With PET-OMat-S (machine-learned potential), we obtain for cubic CsGeI3 (space group Pm-3m) a mean atomic volume of 43.5 A^3/atom. Experiment gives CsGeI3 (R3m) a volume of 42.79 Å³/atom (293 K, diffraction).

Calculations on Ti3Al5 (space group Pmmm) (+1.5% biaxial strain in the (001) plane) with EAM (force field) yield a mean atomic volume of 16.9 A^3/atom.

With PET-MAD-S 1.6+D3(BJ) (machine-learned potential), we obtain for β-GaS (space group #194) a mean atomic volume of 21.4 A^3/atom. In experiments on GaS (P63/mmc), the volume is 21.57 Å³/atom (diffraction).

With DFT-PBE, we obtain for CsInCl2 (space group #63) a mean atomic volume of 37.9 A^3/atom.

Calculations on BaVS3 (space group #194) with DFT (LDA) yield a mean atomic volume of 20.1 A^3/atom. As measured, BaVS3 (P63/mmc) has a volume of 22.06 Å³/atom (diffraction).

With rigid-ion Morse (force field), we obtain for cassiterite (SnO2) (ε_[001] = +1.5%, uniaxial) a mean atomic volume of 12.0 A^3/atom. When unstrained SnO2 (P42/mnm) is measured, the volume is 11.91 Å³/atom (diffraction).

Calculations on Ru2GeSi (space group P21) (at 1.5 GPa) with PET-OMAD-S (machine-learned potential) yield a mean atomic volume of 13.4 A^3/atom.

Calculations on ordered Hf0.5Ti0.5Si2 (space group #38) (ε_biax = -3% in the (001) plane) with PET-OMat-S (machine-learned potential) yield a mean atomic volume of 14.9 A^3/atom.

With DFT-PBE, we obtain for In8N5P3 (space group #156) (ε_biax = +3% in the (0001) plane) a mean atomic volume of 20.1 A^3/atom.

Calculations on ordered As2Se0.5S0.5 (space group #7) with rev-vdW-DF2 yield a mean atomic volume of 22.0 A^3/atom.

Calculations on SrFeO2 (space group #123) (AFM, alternating (110) planes) with WC yield a mean atomic volume of 13.3 A^3/atom. As measured, SrFeO2 (P4/mmm) has a volume of 13.84 Å³/atom (diffraction).

With DFT-PBEsol, we obtain for BeCd2HgSe4 (space group #25) a mean atomic volume of 25.1 A^3/atom.